Calculated properties

According to WC, LaRuNiP2 [I-4m2, no. 119] has a theoretical energy gap of 0.0 eV.
According to evGW0@PBEsol, Rb4Li2BiSb [Amm2, no. 38] (+1.5% uniaxial strain along [001]) has a theoretical energy gap of 1.2 eV.
At the HSE06 hybrid DFT level, Li2SrTiO4 [I-42m, no. 121] (on the lattice of Li2BaTiO4) shows a theoretical energy gap of 6.2 eV.
At the HSE06+D3(BJ) level, AsP [P-3m1, no. 164] shows a theoretical energy gap of 0.0 eV. As measured, P0.5As0.5 (alloy, Cmce) has a band gap of 0.26 eV (absorption edge from polarised infrared reflection).
According to PBEsol+DMFT, AuMnS2 [R-3m] has a theoretical energy gap of 0.0 eV.
According to HSE06 hybrid DFT, Pb3ZnSe2Te2 [R3m, no. 160] has a theoretical energy gap of 1.0 eV.
According to HSE06 hybrid DFT, W3Cu [Immm] has a theoretical energy gap of 0.0 eV.
According to HSE06 hybrid DFT, Be2Zn3CdS4Te2 [P1, no. 1] has a theoretical energy gap of 2.4 eV.
According to HSE06 hybrid DFT, LaBi2O4Br [P4/mmm, no. 123] (on the lattice of YBi2O4Br) has a theoretical energy gap of 2.1 eV.
At the r2SCAN meta-GGA level, InAl2NP2 [I-4m2, no. 119] shows a theoretical energy gap of 0.7 eV.
According to HSE06 hybrid DFT, ZrGeO4 [I41/a] (+0.8% biaxial strain in the (100) plane) has a theoretical energy gap of 5.7 eV.
According to DFT (PBEsol), W3Ti [Pmm2, no. 25] (on the lattice of W3Mo) has a theoretical energy gap of 0.0 eV.